Simulation summary

compound & space group & case & method & valence band maximum below the vacuum level [eV] & measured \\
\hline
orthorhombic ordered Si₀.₅Sn₀.₅ & Amm2, No. 38 & (010) slab, 6.4 Å thick hydrogen-passivated film & r2SCAN+D3(BJ) & 4.5 & - \\
orthorhombic Sb₂Se₃ & Pnma, No. 62 & 2D sheet, layer count 3 & r2SCAN+rVV10 & 5.2 & Sb2Se3 (orthorhombic, Pbnm setting, Pnma): ionisation energy 5.13 eV ((100) face, XPS valence band edge and secondary electron cut-off) \\
rock-salt MgO & - & (110) slab, film thickness 10.5 Å & DFT-PBE & 4.7 & MgO (Fm-3m): ionisation energy 9.1 eV (UPS) \\
orthorhombic Ta₃N₅ & - & (010) slab, film thickness 10.2 Å & DFT-PBEsol & 6.2 & Ta3N5 (orthorhombic, Cmcm): ionisation energy 6.2 eV (nanostructure, UPS) \\
rhombohedral ordered Ga₀.₅Al₀.₅N & R3m, No. 160 & (112̄0) slab, film thickness 9.4 Å & DFT-PBEsol & 5.7 & - \\
rhombohedral CdCl₂ (cadmium chloride) & R3̄m, No. 166 & 2D sheet, layer count 4 & HSE06@PBE & 8.9 & - \\
NaNO2 & Imm2 & (010) surface, 5.4 Å film & DFT-r2SCAN & 6.7 & - \\
LiAgF4 & P21/c & (001) surface, 4.0 Å film & HSE06@PBE & 10.0 & - \\
CaCdZnSb2 & P3m1 & (11-20) surface, 6.8 Å film & DFT-PBEsol & 4.1 & - \\
tetragonal Cd₂ZnSSe₂ & I4̄m2, No. 119 & (100) slab, film thickness 6.3 Å & DFT-r2SCAN & 5.9 & - \\
cubic InP & F4̄3m, No. 216 & (110) slab, film thickness 12.6 Å & PBEsol+D3 & 5.1 & ionisation energy 5.77 eV (single crystal, (110) face, 1x1 surface) \\
AlAs & - & (110) film, about 8 Å thick, with Sb for the outermost As & LAK & 4.8 & - \\
hexagonal CaFCl & P6₃/mmc, No. 194 & (112̄0) slab, film thickness 7.8 Å & HSE06@PBE & 8.3 & - \\
In2AlAs3 & I-4m2 & (100) surface, 10.5 Å film & DFT-PBEsol & 5.0 & - \\
monoclinic ordered Hf₀.₇₅Zr₀.₂₅SSe & Pm, No. 6 & 2D sheet, layer count 2 & DFT (LDA) & 6.0 & - \\
Cd2HgZn2S5 & R3m & (11-20) surface, 6.0 Å film & DFT-PBEsol & 6.0 & - \\